Computed values

| Crystal | Symmetry | Case | observed | Method | Calculated band gap [eV] |
|---|---|---|---|---|---|
| Ga2PAs | Cm | +1.5% uniaxial strain along [100] | unstrained Ga2PAs (alloy, F-43m): band gap = 2.0 eV (300 K) | HSE06@PBE | 1.73 |